Simulation summary

formula & symmetry & expt. & theory & result \\
\hline
Mg2HfZrAu4 & P4/mmm, #123 & - & DFT-r2SCAN & density 12.37 g/cm3; average nearest-neighbour interatomic distance 2.880 Å; a 4.715 Å; lattice parameter c 6.678 Å; average of the 8 shortest interatomic distances from the Au site 2.889 Å \\
SrAu2O4 & I41/a & a = 6.182, c = 10.17 Å (diffraction) & DFT-r2SCAN & density 9.216 g/cm3; average nearest-neighbour interatomic distance 2.093 Å; a 6.212 Å; lattice parameter c 10.19 Å; average of the 8 shortest interatomic distances from the Sr site 2.623 Å \\
HfSnS3Se & Cm, #8 & - & r2SCAN+D3(BJ) & density 5.559 g/cm3; average nearest-neighbour interatomic distance 2.581 Å; a 6.380 Å; b lattice parameter 3.683 Å; lattice parameter c 12.01 Å; cell angle beta (conventional cell) 90.00 degrees \\
PtGeTe & Pmn21, #31 & - & DFT-r2SCAN & density 10.12 g/cm3; average nearest-neighbour interatomic distance 2.557 Å; a 3.958 Å; b lattice parameter 5.206 Å; lattice parameter c 6.297 Å; average of the 6 shortest interatomic distances from the Pt site 2.611 Å \\
Mg2Ge4TeS2Se3 & Cm, #8 & - & DFT-PBEsol & density 4.985 g/cm3; average nearest-neighbour interatomic distance 2.680 Å; a 20.33 Å; b lattice parameter 3.928 Å; lattice parameter c 6.796 Å; cell angle beta (conventional cell) 109.5 degrees \\
Sr2Cu2MgO2Se2 & I4/mmm & - & DFT-r2SCAN & density 5.688 g/cm3; average nearest-neighbour interatomic distance 2.367 Å; a 4.060 Å; lattice parameter c 18.29 Å; average of the 4 shortest interatomic distances from the Mg site 2.030 Å \\
WV2TaC4 & R3m & - & DFT-r2SCAN & density 10.80 g/cm3; average nearest-neighbour interatomic distance 2.129 Å; a 3.045 Å; lattice parameter c 29.55 Å; average of the 6 shortest interatomic distances from the W site 2.168 Å \\
C49 TiSi2 & Cmcm & density = 3.85 g/cm³ (C49, X-ray); TiSi2 (Cmcm): a = 3.55, b = 13.49, c = 3.55 Å (film, X-ray diffraction, on the paper's own axes) & DFT-r2SCAN & density 4.066 g/cm3; average nearest-neighbour interatomic distance 2.489 Å; a 3.528 Å; b lattice parameter 13.51 Å; lattice parameter c 3.565 Å; average of the 10 shortest interatomic distances from the Ti site 2.658 Å \\
YMg5Pd3Zn3 & Imm2, #44 & - & DFT-PBEsol & density 5.832 g/cm3; average nearest-neighbour interatomic distance 2.749 Å; a 4.630 Å; b lattice parameter 13.78 Å; lattice parameter c 6.479 Å; average of the 8 shortest interatomic distances from the Y site 2.912 Å \\
Pt2CuGa & I4/mmm, #139 & - & DFT-r2SCAN & density 15.60 g/cm3; average nearest-neighbour interatomic distance 2.652 Å; a 4.000 Å; lattice parameter c 6.963 Å; average of the 12 shortest interatomic distances from the Ga site 2.711 Å \\
BaLa3Zn2 & P4mm & - & DFT-PBEsol & density 6.139 g/cm3; average nearest-neighbour interatomic distance 3.185 Å; a 3.832 Å; lattice parameter c 12.61 Å; mean first-shell distance at the La site 3.436 Å \\
YAgS2 & P2/m, #10 & - & DFT-r2SCAN & density 4.635 g/cm3; average nearest-neighbour interatomic distance 2.571 Å; a 6.671 Å; b lattice parameter 4.029 Å; lattice parameter c 6.958 Å; cell angle beta (conventional cell) 91.57 degrees \\
BiTe3 & P4/mmm & - & DFT-PBEsol & density 7.682 g/cm3; average nearest-neighbour interatomic distance 3.158 Å; a 4.466 Å; lattice parameter c 6.415 Å; average of the 6 shortest interatomic distances from the Bi site 3.174 Å \\
SnO2 & P1, #1 & SnO2 (P42/mnm): density = 6.95 g/cm³ (298 K) & DFT-r2SCAN & density 3.035 g/cm3; average nearest-neighbour interatomic distance 1.941 Å; a 5.788 Å; b lattice parameter 8.307 Å; lattice parameter c 8.353 Å; average of the 4 shortest interatomic distances from the Sn site 1.946 Å \\
BeMg3S4 & Cm, #8 & - & DFT-r2SCAN & density 2.135 g/cm3; average nearest-neighbour interatomic distance 2.281 Å; a 12.82 Å; b lattice parameter 3.835 Å; lattice parameter c 6.739 Å; cell angle beta (conventional cell) 99.42 degrees \\
Li2BaSnTe2Se2 & Fmm2, #42 & - & DFT-PBEsol & density 4.894 g/cm3; average nearest-neighbour interatomic distance 2.740 Å; a 10.11 Å; b lattice parameter 10.73 Å; lattice parameter c 8.548 Å; average of the 8 shortest interatomic distances from the Ba site 3.455 Å \\
TiNbRu4Rh2Al4 & C2/m, #12 & - & DFT-r2SCAN & density 8.539 g/cm3; average nearest-neighbour interatomic distance 2.598 Å; a 8.615 Å; b lattice parameter 6.146 Å; lattice parameter c 6.666 Å; cell angle beta (conventional cell) 108.8 degrees \\
Ca3Mg3Ge2O2 & Fmm2, #42 & - & DFT-r2SCAN & density 3.418 g/cm3; average nearest-neighbour interatomic distance 2.333 Å; a 8.959 Å; b lattice parameter 9.265 Å; lattice parameter c 8.671 Å; mean separation ⟨d⟩ between calcium and its 2 closest neighbors 2.345 Å \\
SrCuBiTe3 & P21/m, #11 & - & DFT-PBEsol & density 6.684 g/cm3; average nearest-neighbour interatomic distance 2.905 Å; a 9.254 Å; b lattice parameter 4.325 Å; lattice parameter c 9.409 Å; cell angle beta (conventional cell) 101.4 degrees \\
Y2AsTe & R-3m & - & DFT-r2SCAN & density 5.853 g/cm3; average nearest-neighbour interatomic distance 2.938 Å; a 4.199 Å; lattice parameter c 21.20 Å; average of the 6 shortest interatomic distances from the As site 2.870 Å \\
Y2Au2Ga & Cmmm & - & DFT-r2SCAN & density 9.597 g/cm3; average nearest-neighbour interatomic distance 2.810 Å; a 4.460 Å; b lattice parameter 14.08 Å; lattice parameter c 3.535 Å; average of the 9 shortest interatomic distances from the Au site 2.955 Å \\
Cd2Mg4S5Se & R3m, #160 & - & DFT-HSE06 & density 3.211 g/cm3; average nearest-neighbour interatomic distance 2.474 Å; a 4.101 Å; lattice parameter c 59.80 Å; average of the 4 shortest interatomic distances from the Mg site 2.484 Å \\
PbLaO2F & P21/m, #11 & - & DFT-PBEsol & density 6.787 g/cm3; average nearest-neighbour interatomic distance 2.376 Å; a 6.661 Å; b lattice parameter 3.928 Å; lattice parameter c 7.869 Å; cell angle beta (conventional cell) 109.3 degrees \\
AgBi2PO6 & P2/m, #10 & - & DFT-HSE06 & density 7.726 g/cm3; average nearest-neighbour interatomic distance 2.075 Å; a 3.929 Å; b lattice parameter 5.399 Å; lattice parameter c 6.647 Å; cell angle beta (conventional cell) 95.66 degrees \\
PtCo2Pd & P4mm, #99 & - & DFT-PBEsol & density 13.64 g/cm3; average nearest-neighbour interatomic distance 2.515 Å; a 2.655 Å; lattice parameter c 7.238 Å; average of the 12 shortest interatomic distances from the Pt site 2.691 Å \\
Cs5AgI4 & I4/mmm, #139 & - & DFT-r2SCAN & density 3.635 g/cm3; average nearest-neighbour interatomic distance 3.866 Å; a 5.491 Å; lattice parameter c 38.80 Å; average of the 6 shortest interatomic distances from the I site 3.885 Å \\
Cu6Ag2Ge & Imm2, #44 & - & DFT-r2SCAN & density 9.289 g/cm3; average nearest-neighbour interatomic distance 2.541 Å; a 3.732 Å; b lattice parameter 7.981 Å; lattice parameter c 8.038 Å; mean separation ⟨d⟩ between copper and its 12 closest neighbors 2.641 Å \\
Rb3YCl6 & R-3, #148 & - & DFT-HSE06 & density 2.550 g/cm3; average nearest-neighbour interatomic distance 2.839 Å; a 8.132 Å; lattice parameter c 19.03 Å; average of the 6 shortest interatomic distances from the Y site 2.645 Å \\
Cd4SSe2Te & P4mm & - & DFT-PBEsol & density 6.883 g/cm3; average nearest-neighbour interatomic distance 2.717 Å; a 3.982 Å; lattice parameter c 11.67 Å; mean first-shell distance at the Cd site 2.828 Å \\
ScTiRu & P-62m, #189 & - & DFT-r2SCAN & density 6.043 g/cm3; average nearest-neighbour interatomic distance 2.600 Å; a 6.518 Å; lattice parameter c 4.345 Å; mean first-shell distance at the Ru site 2.633 Å \\
Cu2MnGeSe3Te & Cm, #8 & - & DFT-r2SCAN & density 5.443 g/cm3; average nearest-neighbour interatomic distance 2.445 Å; a 8.195 Å; b lattice parameter 8.174 Å; lattice parameter c 6.931 Å; cell angle beta (conventional cell) 125.5 degrees \\
Y2PtAl3 & R-3m, #166 & - & DFT-r2SCAN & density 6.513 g/cm3; average nearest-neighbour interatomic distance 2.868 Å; a 5.512 Å; lattice parameter c 13.19 Å; average of the 16 shortest interatomic distances from the Y site 3.243 Å \\